At the r2SCAN level, AlZr3GeSiSe3 (space group Pmn21) shows an atomic volume of 19.1 Å^3/atom.
According to r²SCAN+U, Mg3NiV4P16O48 (space group P2) has an atomic volume of 12.1 Å^3/atom.
According to r²SCAN+rVV10, orthorhombic Rh2S3 (space group Pbcn) has an atomic volume of 15.6 Å^3/atom. Experiment gives Rh2S3 (Pbcn) a volume of 15.54 Å³/atom (diffraction).
At the r2SCAN level, tetragonal CaNi4As2 (space group P4_2/mnm) shows an atomic volume of 13.9 Å^3/atom.
According to r²SCAN+rVV10, CsY2Te3 (space group P-6m2) has an atomic volume of 35.5 Å^3/atom.
According to r2SCAN, Sc3Hf2Ga3 (space group P63/mcm) (no spin) has an atomic volume of 20.5 Å^3/atom.
At the r2SCAN level, TiNiSi-type MnCoGe shows an atomic volume of 13.0 Å^3/atom.
At the r2SCAN level, orthorhombic Nb2SnB2 (space group Pmmn) shows an atomic volume of 14.3 Å^3/atom.
According to r2SCAN, monoclinic Ta4AlSiB4 (space group P2/c) has an atomic volume of 11.7 Å^3/atom.
According to r²SCAN+rVV10, orthorhombic Mg5P2ON6 (space group Cmc2_1) has an atomic volume of 10.8 Å^3/atom.
According to r2SCAN, cubic Rh3Zn2P (space group P4_132) has an atomic volume of 14.2 Å^3/atom.
At the r2SCAN level, HfNiB (space group Pnma) shows an atomic volume of 11.9 Å^3/atom.
At the HSE06 level, monoclinic LaGaSi5N8 (space group Cm) shows an atomic volume of 12.2 Å^3/atom.
At the r2SCAN level, MgV2O6 (space group R-3) shows an atomic volume of 11.9 Å^3/atom. When MgV2O6 (C2/m) is measured, the volume is 11.28 Å³/atom (diffraction).
According to r2SCAN, Gd2YMg2Si3O11N (space group I-4) has an atomic volume of 11.2 Å^3/atom.
At the r2SCAN level, triclinic CuTi10N8 (space group P1) shows an atomic volume of 10.5 Å^3/atom.
According to HSE06+D3, rhombohedral Ni4RhGaAl4 (space group R3m) has an atomic volume of 11.6 Å^3/atom.
According to r2SCAN, Ta3Nb7Pd16 (space group Pmmm) has an atomic volume of 15.8 Å^3/atom.
At the r²SCAN+rVV10 level, monoclinic AlNbCl8 (space group C2/m) shows an atomic volume of 26.5 Å^3/atom.
At the HSE06 level, BaGa2Te4 (space group I422) shows an atomic volume of 35.6 Å^3/atom.
According to r²SCAN+rVV10, monoclinic Na2BiTaO6 (space group P2_1/c) has an atomic volume of 12.1 Å^3/atom.
At the optB86b-vdW level, trigonal Bi2Te3 (space group P-31c) shows an atomic volume of 36.5 Å^3/atom. In the lab, Bi2Te3 (R-3m) shows a volume of 33.95 Å³/atom (diffraction).
According to r²SCAN+rVV10, triclinic W2Re3O2N8H5 (space group P1) has an atomic volume of 9.1 Å^3/atom.
According to r2SCAN, hexagonal Ti3SiB4 (space group P-6m2) has an atomic volume of 10.2 Å^3/atom.
At the r2SCAN level, triclinic Fe7Co4Ga (space group P-1) shows an atomic volume of 11.7 Å^3/atom.
At the HSE06+D3 level, rhombohedral Pb2Sb3O9Cl (space group R-3) shows an atomic volume of 16.3 Å^3/atom.
At the r²SCAN+U level, CuGeO3 (space group C2/m) shows an atomic volume of 12.7 Å^3/atom. Experimentally, CuGeO3 (Pmma) has a volume of 11.98 Å³/atom (diffraction).
At the r2SCAN level, trigonal Ge3B7As3N7 (space group P-3) shows an atomic volume of 14.5 Å^3/atom.
According to r2SCAN, orthorhombic Ba3InO (space group Imma) has an atomic volume of 33.4 Å^3/atom.
At the r2SCAN level, Th2Pd6B (space group Fm-3m) shows an atomic volume of 17.5 Å^3/atom.
According to r²SCAN+U+rVV10, tetragonal MnIn2I4 (space group I-42m) has an atomic volume of 40.4 Å^3/atom.
According to r²SCAN+rVV10, Mg2RuCl6 (space group C2/m) has an atomic volume of 21.2 Å^3/atom.